{"formula": "Li5CuIn3", "sg": "P3m1", "xc": "r²SCAN, for the best-conducting or the mean polarisation", "remark": "above a zero of ε1 at 2.33 eV that is too damped to count", "Epl of the lowest plasmon mode (best-conducting or average polarization) [eV]": 11.57}
{"formula": "TaHgPbBi", "sg": "P4/nmm", "xc": "r2SCAN meta-GGA", "formation energy per atom [eV per atom]": 0.11}
{"formula": "SrTlInGa2", "sg": "I-4m2", "xc": "r2SCAN meta-GGA", "highest Γ-point phonon frequency without LO–TO splitting [cm-1]": 229, "min. optical phonon freq. [cm-1]": 43, "Sr vibrational wavenumber (in phase with its own images) [cm-1]": 74}
{"formula": "chromium disulfide", "sg": "C2/m", "xc": "r²SCAN+rVV10", "mean atomic volume [Å³ per atom]": 17.6}
{"formula": "La3Si3F2", "sg": "Cmcm", "case": "temperature: 300", "xc": "PET-OMat, anharmonic (SCPH), static frequency at 300 K, on a structure that the potential relaxed and DFT didn't", "static ω(Γ) of the lowest optical branch at T = 300 K (SCPH, MLIP) [cm-1]": 41}
{"formula": "Cd2P2O7", "sg": "C2/m", "xc": "r2SCAN meta-GGA", "mean atomic volume [Å³ per atom]": 12.5, "expt.": "Cd2P2O7 (P-1): volume = 12.12 Å³/atom (292 K, diffraction)"}
{"formula": "K2TlSbS3", "sg": "Cm", "xc": "r²SCAN+rVV10", "calculated bandgap [eV]": 2.36}
{"formula": "half-Heusler ScPtSb", "sg": "F-43m", "xc": "HSE06 hybrid DFT", "formation energy per atom [eV per atom]": -1.38}
{"formula": "LaAuSb2", "sg": "P4/nmm", "xc": "r²SCAN+rVV10", "ρ [g/cm³]": 8.98, "energy relative to competing phases [meV per atom]": 237, "cohesive energy (E_coh) [eV per atom]": 4.05, "DOS at EF [per eV per atom]": 0.36}
{"formula": "trifluorosilanol", "sg": "P-1", "xc": "HSE06 hybrid DFT", "calculated minimum direct band gap [eV]": 9.22}
{"formula": "LiHfPd2", "sg": "Fm-3m", "xc": "r2SCAN meta-GGA", "width of the photon-energy range with indefinite permittivity [eV]": 0.00, "C*ab": 8, "CIELAB lightness": 65, "a*": 7, "b*": -4, "lowest plasma energy Ep over electric-field directions [eV]": 6.67}
{"formula": "Ti3NiH4", "sg": "P4/mmm", "xc": "r2SCAN meta-GGA", "calculated bandgap [eV]": 0.00}
{"formula": "scheelite-type barium molybdate", "xc": "r2SCAN meta-GGA", "formation energy per atom [eV per atom]": -2.76, "expt.": "formation enthalpy = -368.5 kcal/mol (298 K)"}
{"formula": "Li4NH", "sg": "P3m1", "xc": "r2SCAN meta-GGA", "ρ [g/cm³]": 1.08, "energy relative to competing phases [meV per atom]": 72}
{"formula": "LiBe2BS4", "sg": "Pc", "xc": "r2SCAN meta-GGA", "ρ [g/cm³]": 2.33, "cohesive energy (E_coh) [eV per atom]": 4.42}
{"formula": "RbB5C", "sg": "Pmc21", "xc": "r2SCAN meta-GGA", "ρ [g/cm³]": 3.46, "energy relative to competing phases [meV per atom]": 16, "cohesive energy (E_coh) [eV per atom]": 5.72}
{"formula": "BaIr2As2", "sg": "I4/mmm", "xc": "anisotropic Eliashberg theory in PBEsol", "superconducting critical temperature Tc (anisotropic Migdal–Eliashberg) [K]": 2.5}
{"formula": "RbHgBr", "sg": "P4/nmm", "xc": "HSE06 hybrid DFT", "calculated minimum direct band gap [eV]": 4.30, "ρ [g/cm³]": 3.60}
{"formula": "BaSn(BO3)2", "sg": "R-3", "xc": "HSE06 hybrid DFT", "calculated minimum direct band gap [eV]": 6.07}
{"formula": "Pt2ZrSe6", "sg": "P-3m1", "xc": "r²SCAN+rVV10", "ρ [g/cm³]": 7.78, "energy relative to competing phases [meV per atom]": 2, "cohesive energy (E_coh) [eV per atom]": 4.64, "DOS at EF [per eV per atom]": 0.11}
{"formula": "wurtzite zinc sulfide", "xc": "r²SCAN, of the electrons alone", "index of refraction": 2.319, "birefringence δ": 0.023, "expt.": "ZnS (wurtzite, P63mc): size of the birefringence = 0.004 (single crystal, at 1400 nm); ZnS (zincblende, F-43m): refractive index = 2.36 (single crystal, n0)"}
{"formula": "LaCo2H6", "sg": "Cmmm", "xc": "r2SCAN meta-GGA", "calculated bandgap [eV]": 0.17}
{"formula": "BaAg", "sg": "Cmcm", "xc": "DFT (PBEsol)", "electrical resistivity at 300 K [micro-ohm cm]": 24.8}
{"formula": "LiBiTi2O6", "sg": "R3", "xc": "G0W0 from r²SCAN (with r²SCAN's spin-orbit coupling added)", "calculated minimum direct band gap (G0W0+SOC) [eV]": 4.01, "calculated G₀W₀+SOC gap difference Eg(direct) − Eg(fundamental) [eV]": 0.05}